According to revPBE, CSi2 (P3m1) (remark: doubtful: it includes the strain energy of another functional's geometry) has a formation energy of 0.48 eV per atom.
At the GW (G0W0 from PBEsol) level, L21 TaFe2Al (remark: doubtful: the step to a band edge, which was taken from another method's bands, may not hold here) shows a calculated smallest direct gap of 0.615 eV.
At the rev-vdW-DF2 level, ZnCuO2 (P4mm) shows a mean Fermi velocity of 5.210 10⁵ m/s.
According to r2SCAN, diamond cubic silicon (Fd-3m) has an energy relative to the lonsdaleite structure of -13.08 meV/atom.
According to PBEsol, HfZr3Se8 (Cmmm) has a volume of 22.9 Å³ per atom.
At the HSE06@PBE level, BeCdSi2P4 (I-4) (at 12 GPa) shows a calculated smallest direct gap of 1.878 eV.
According to WC, AlBN2 (R3m) has a calculated smallest direct gap of 3.922 eV.
According to PBEsol, InBNSb (R3m) (-0.75% strain applied along the [11-20] axis) has a calculated band gap of 0.00 eV.
In the lab, unstrained CdS (F-43m) shows a volume of 24.81 Å³/atom (diffraction). According to PBE, zinc-blende CdS (F-43m) (+2% biaxial strain in the (001) plane) has a volume of 26.3 Å³ per atom.
At the optB88-vdW level, GeBi3SbSe7 (P3m1) shows a formation energy of -0.36 eV per atom.
According to GFN1-xTB (tight binding), In3Ga2AlP6 (P3m1) (ε_biax = -2.4% in the (0001) plane) has a volume of 23.2 Å³ per atom.
At the PBEsol level, MgLuIn3Zn3 (P-4m2) shows a density of 7.853 g/cm³, a mean distance to the nearest neighbour of 2.954 Å, a lattice constant a of 4.290 Å, a lattice constant c of 8.501 Å and a mean distance from the Zn site to its 12 nearest neighbours of 3.006 Å.
Measurements on LaSe (Fm-3m) find a volume of 27.65 Å³/atom (diffraction). At the LDA level, B1 lanthanum monoselenide shows a volume of 26.9 Å³ per atom.
At the r2SCAN level, MnGaB3O7 (Cmme) shows a largest spin moment on one atom of 4.640 μB.
At the PBE+D3(BJ) level, LaYTe6 (Amm2) (-0.5% biaxial strain in the (001) plane) shows a longest distance from Te to its first shell of neighbours of 3.375 Å and a strain normal to the (001) plane of 0.285 %.
At the PET-MAD-S 1.6 (machine-learned potential) level, Sn5Ge (Cm) (+1.2% biaxial strain in the (010) plane) shows a volume of 33.8 Å³ per atom.